Q: What does r2SCANh give for alpha-dibismuth trimolybdenum dodecaoxide?
A: The calculated minimum direct band gap is 3.69 eV.
In the lab, it shows a band gap of 2.88 eV.

Task: estimate the SCAN result for Pb5S2I6 (space group C2/m).
Answer: lattice constant a 14.608 Å, lattice parameter b 4.466 Å, cell parameter along the c axis 14.842 Å and unit-cell angle β 98.41 °
In the lab, it shows a = 14.338, b = 4.437, c = 14.552 Å (single crystal, single-crystal X-ray diffraction, on the paper's own axes).

Task: estimate the B3LYP result for K2Sn2S5 (space group C2/c).
Answer: ΔEf -0.84 eV per atom

Q: What does BEEF-vdW give for C15 LuFe2?
A: The spin contribution to the Lu magnetic moment is 0.34 μB and the spin contribution to the Fe magnetic moment is 2.12 μB.
In the lab, it shows an ordered moment of 1.7 μB (for Fe, by neutron diffraction).

Task: estimate the r2SCAN0 result for NaAsSe2 (space group Pbca).
Answer: ΔEf -0.68 eV per atom

Task: estimate the revTPSS result for jeppeite (potassium hexatitanate) (space group C2/m).
Answer: lattice constant a 15.679 Å, lattice parameter b 3.814 Å, cell parameter along the c axis 9.137 Å and unit-cell angle β 99.70 °

Q: What does DFT (PBE) give for L12 LaPd3 (space group Pm-3m)?
A: The average volume per atom is 18.9 A^3/atom.
As measured, it has a volume of 18.98 Å³/atom (diffraction).

Task: estimate the HSE06 hybrid DFT result for antifluorite magnesium silicide (with r2SCAN cell and atomic positions).
Answer: calculated band gap Eg 0.56 eV
Measurements on it find a band gap of 0.77 eV (cubic).

Task: estimate the QSGW with the vertex result for monoclinic hafnium oxide (space group P21/c) (with r2SCAN cell and atomic positions).
Answer: calculated minimum direct band gap 7.01 eV
Experimentally, it has a smallest direct gap of 5.61 eV (monoclinic, powder, 300 K, diffuse reflectance).

Q: What does AM05 give for B2 ScCu?
A: The lattice constant a is 3.215 Å.
As measured, it has a = 3.256 Å (diffraction).

Q: What does revPBE+D3 give for TmIn3 (space group Pm-3m)?
A: The ΔEf is -0.43 eV per atom.

Q: What does r2SCAN0 give for LiBa4Ga5Se12 (space group P-421c)?
A: The lattice constant a is 13.675 Å and the cell parameter along the c axis is 6.539 Å.
Experiment gives it a = 13.591, c = 6.515 Å (93 K, diffraction).

Task: estimate the r2SCAN0 result for terbium iron garnet (Tb3Fe5O12) (space group Ia-3d).
Answer: elastic stiffness constant C33 296 GPa, elastic stiffness constant C44 83.5 GPa and elastic stiffness constant C66 83.5 GPa

Q: What does revPBE+D3 give for vacancy-ordered double perovskite rubidium hexabromostannate (space group Fm-3m)?
A: The calculated band gap Eg is 1.24 eV.

Task: estimate the DFT (PBE) result for platinum diselenide (PtSe2) (space group P-3m1) (remark: it relaxed far from the starting structure; the highest polar mode's).
Answer: zone-center transverse-optic mode frequency ωTO 222 cm-1

Task: estimate the BEEF-vdW result for LaAu2Ge2 (space group I4/mmm).
Answer: ΔEf -0.56 eV per atom

Task: estimate the HSEsol result for orthorhombic potassium thioantimonate.
Answer: ΔEf -0.99 eV per atom

Q: What does G0W0 from r2SCAN give for SrMg3SiN4 (space group I41/a) (with r2SCAN cell and atomic positions)?
A: The calculated band gap Eg is 4.32 eV.
Measurements on it find a band gap of 3.9 eV (approximate).

Q: What does r2SCAN+rVV10 give for chalcopyrite AgAlS2 (space group I-42d)?
A: The average volume per atom is 21.0 A^3/atom.
In experiments on it, the volume is 20.80 Å³/atom (diffraction).

Task: estimate the revPBE+D3 result for 1T-zirconium disulfide.
Answer: lattice constant a 3.611 Å and cell parameter along the c axis 5.572 Å
Experiment gives it a = 3.661, c = 5.825 Å (CdI2 type).

Task: estimate the rev-vdW-DF2 result for AgBiP2Se6 (space group R-3).
Answer: ΔEf -0.16 eV per atom

Q: What does PBEsol with ACBN0's U's give for rock-salt sodium fluoride (space group Fm-3m) (with r2SCAN cell and atomic positions)?
A: The calculated band gap Eg is 11.60 eV.
Measurements on it find a band gap of 12.0 eV (rock-salt, approximate).

Q: What does revPBE+D3 give for La2O2(SO4) (space group C2/c)?
A: The ΔEf is -2.72 eV per atom.

Task: estimate the HSEsol result for Mg3Al2Si3O12 (space group Ia-3d) (remark: the highest of several).
Answer: longitudinal optical phonon frequency at the Γ point 1078 cm-1

Q: What does PBE+D3 give for orthorhombic antimony selenide?
A: The ε_inf is 21.5.
In the lab, it shows an electronic permittivity of 15.1 (Sb2S3 type, single crystal, along c, 90 K, infrared reflectivity).

Q: What does HSE06+D3 give for EuAuSb (space group P63/mmc)?
A: The spin contribution to the Eu magnetic moment is 6.95 μB.

Q: What does DFT (PBEsol) give for Ca4LaO(BO3)3 (space group Cm)?
A: The average volume per atom is 12.7 A^3/atom.
Experimentally, it has a volume of 13.01 Å³/atom (diffraction).

Task: estimate the PBE0 result for Y2Fe14B (space group P42/mnm).
Answer: lattice constant a 8.849 Å and cell parameter along the c axis 12.215 Å
Experiment gives it a = 8.76, c = 12.03 Å.

Task: estimate the CAM-B3LYP result for CsYTe3O8 (space group R-3) (on the r2SCAN structure).
Answer: calculated band gap Eg 7.69 eV

Q: What does vdW-DF3-opt2 give for B1 zirconium carbide?
A: The average volume per atom is 12.9 A^3/atom.
Experiment gives it a volume of 12.98 Å³/atom (298 K, diffraction).

Task: estimate the r2SCANh result for potassium lead chloride (KPb2Cl5) (space group P21/c) (remark: it relaxed far from the starting structure).
Answer: ΔEf -1.63 eV per atom

Task: estimate the HSE06+D3 result for alpha-copper(I) azide (remark: of the electrons alone, at long wavelengths).
Answer: refractive index (RI) 2.01 and Δn 0.774